DFT results

MgAuZn2 [P63mc] was studied in DFT (PBEsol), where its shear modulus G equals 41 GPa and its Young's modulus of elasticity equals 108 GPa.
Ca10AlTi8TaSi10O50 [P-1] was studied in DFT (r2SCAN), where its shear modulus G equals 74 GPa and its Young's modulus of elasticity equals 188 GPa.
Within DFT (r2SCAN), Sc4Ag3Al [P4/mmm] is found to have a shear modulus G of 36 GPa and a Young's modulus of elasticity of 96 GPa.
Zr3Al3N [Fd-3m] was studied in DFT (r2SCAN), where its shear modulus G equals 95 GPa and its Young's modulus of elasticity equals 233 GPa.
calcite-type gallium borate was studied in DFT (r2SCAN), where its shear modulus G equals 116 GPa and its Young's modulus of elasticity equals 294 GPa.
Fe5Pd [Cmmm] was studied in DFT (r2SCAN), where its shear modulus G equals 58 GPa and its Young's modulus of elasticity equals 156 GPa.
Within DFT (r2SCAN), LiCu3W4O16 [P1] is found to have a shear modulus G of 55 GPa and a Young's modulus of elasticity of 139 GPa.
As measured, InAs (F-43m) has a shear modulus of 29.5 GPa (isotropic average of measured elastic constants) and a Young's modulus of 74 GPa. wurtzite indium(III) arsenide [P6_3mc] was studied in r²SCAN+rVV10, where its shear modulus G equals 28 GPa and its Young's modulus of elasticity equals 72 GPa.
La3CSb [P4/mbm] was studied in DFT (r2SCAN), where its shear modulus G equals 34 GPa and its Young's modulus of elasticity equals 87 GPa.
Within DFT (r2SCAN), CaZn10Al2 [Fmmm] is found to have a shear modulus G of 54 GPa and a Young's modulus of elasticity of 133 GPa.
TmNi2Ge2 [I4/mmm] was studied in DFT (r2SCAN), where its shear modulus G equals 52 GPa and its Young's modulus of elasticity equals 139 GPa.
Within DFT (r2SCAN), AuTi7(CO3)16 [P-1] is found to have a shear modulus G of 24 GPa and a Young's modulus of elasticity of 57 GPa.
Within DFT (r2SCAN), ZrMnFe [Cmcm] is found to have a shear modulus G of 66 GPa and a Young's modulus of elasticity of 163 GPa.
Within DFT (r2SCAN), CaLu2ZrN4 [Cmmm] is found to have a shear modulus G of 145 GPa and a Young's modulus of elasticity of 343 GPa.
3R-niobium disulphide was studied in r²SCAN+D4, where its shear modulus G equals 29 GPa and its Young's modulus of elasticity equals 72 GPa.
Within DFT (PBEsol), Y6Ni2Cu [Immm] is found to have a shear modulus G of 25 GPa and a Young's modulus of elasticity of 65 GPa.